- CRuTiV in P-3m1, trigonal: MACE-MPA-0 (machine-learned potential) elastic tensor component C44 39.29 GPa, νH 0.359, longitudinal acoustic velocity (polycrystalline average) 6.541 km s⁻¹, vt (polycrystal) 3.068 km s⁻¹, Debye characteristic temperature from elastic data 446.7 K
- Ga2In2SSe2Te in Cm, monoclinic: HSE06+D3(BJ) CBM effective mass 0.16 m_e
- NdOSe2Te in P4/nmm, tetragonal: SevenNet-l3i5 (machine-learned potential) heat of formation -1.50 eV/atom
- Al3AsGaN3 in Amm2, orthorhombic, in the GaAl3N3P lattice: r2SCAN meta-GGA theoretical band gap 0.00 eV
- Ge4TeSSe6 in P3m1: rVV10 atomic volume 24.0 A^3/atom
- MgGa2SiN4 in I-42m, +1.5% biaxial strain in the (001) plane: r2SCAN0 theoretical band gap 5.08 eV
- CuGaMgPt in F-43m, cubic: r2SCAN meta-GGA heat of formation -0.50 eV/atom
- monoclinic Ga2Se3, (001) plane strained biaxially by +1.6%, remaining dimensions unchanged: DD-r2SCANH theoretical band gap 2.39 eV; vs measured: unstrained Ga2Se3 (Cc): band gap 2.28 eV (optical absorption edge)